Simulation summary

Crystal, Space group, Case, Functional, Remark, Highest phonon wavenumber at q = 0 (without LO–TO splitting) [cm⁻¹], expt.
YIn2AlN4, I4/mmm, -, MACE-MPA-0 (machine-learned potential), without LO-TO splitting, 509, -
GeO4Pb, "Cmmm, no. 65", -, SevenNet-l3i5+D3(BJ) (machine-learned potential), without LO-TO splitting, 677, -
Li2TaNbO6, Pmm2, -, SevenNet-l3i5 (machine-learned potential), without LO-TO splitting, 849, -
Cs2FH, "R-3m, no. 166", -1.2% uniaxial deformation along [0001], DFT-PBE, without LO-TO splitting, 594, -
LaRuSi, "P4/nmm, no. 129", -4.5% (001) biaxial strain, DFT-PBEsol, without LO-TO splitting, 387, -
AlBC2Na2, "P-6m2, no. 187", -, DFT (LDA), doubtful; without LO-TO splitting, 996, -
ZnTe, F-43m, +1.5% biaxial strain in the (001) plane, DFT-PBEsol, without LO-TO splitting, 178, "unstrained ZnTe (zinc blende, F-43m): highest zone-centre phonon 177 cm⁻¹ (single crystal, 300 K, off-resonance Raman)"
zinc-blende Si0.5Ge0.5, -, applied [110]–[001] shear of +2.25%, PET-OMat-S (machine-learned potential), without LO-TO splitting, 402, "Si0.5Ge0.5 (diamond-type random alloy, Fd-3m): highest zone-centre phonon 490 cm⁻¹ (film, 300 K, Raman scattering)"
ordered Hf0.75Zr0.25N, "Cmmm, no. 65", -, PET-OMat-S (machine-learned potential), without LO-TO splitting, 516, -
Nb2AsP, Imm2, +1% biaxial strain in the (001) plane, PET-OMAD-S (machine-learned potential), without LO-TO splitting, 355, -
ordered VMoGe1.5Si2.5, "Amm2, no. 38", -, MACE-MPA-0 (machine-learned potential), without LO-TO splitting, 387, -
ordered Sn0.5Ge0.5, "P6_3mc, no. 186", +0.8% uniaxial deformation along [11-20], DFT-PBE, without LO-TO splitting, 221, -
AlLuP2, "P3m1, no. 156", -, PET-OMAD-S (machine-learned potential), without LO-TO splitting, 406, -
NbO6Pb2Ti, "P4/mmm, no. 123", -, MACE-MPA-0 (machine-learned potential), without LO-TO splitting, 455, -
BInSb2, "P3m1, no. 156", -, PET-OMat-S (machine-learned potential), without LO-TO splitting, 455, -
C, Fd-3m, -1.5% biaxial strain in the (001) plane, CHGNet 0.3.0+D3(BJ) (machine-learned potential), without LO-TO splitting, 1080, "unstrained C (diamond, Fd-3m): highest zone-centre phonon 1332 cm⁻¹ (single crystal, T2g, Raman)"
Cl2CuF2Sb, "Pmn2_1, no. 31", -, SevenNet-l3i5+D3(BJ) (machine-learned potential), without LO-TO splitting, 483, -
C4Pb5Si3, "Pm, no. 6", -, PET-OMat-S (machine-learned potential), without LO-TO splitting, 1671, -
As2CdMg2, "P-3m1, no. 164", -, MACE-MPA-0+D3(BJ) (machine-learned potential), without LO-TO splitting, 275, -
titanium disulphide, -, two-dimensional structure, TPSS, without LO-TO splitting, 387, -
CuLi2Sb, "F-43m, no. 216", +2% (001) biaxial strain, DFT-PBEsol, without LO-TO splitting, 362, -
S2Se2SnTi, "Cm, no. 8", -, PET-OMat-S (machine-learned potential), without LO-TO splitting, 351, -
tetragonal WSi2, I4/mmm, -, DFT-PBEsol, without LO-TO splitting, 451, "WSi2 (I4/mmm): highest zone-centre phonon 450 cm⁻¹ (film, Raman scattering)"
cubic perovskite BaRuO3, Pm-3m, at 4 GPa, DFT-PBE, doubtful; without LO-TO splitting, 482, "BaRuO3 (9-layer polytype, R-3m) at ambient pressure: highest zone-centre phonon 625 cm⁻¹ (single crystal, 300 K, Raman scattering)"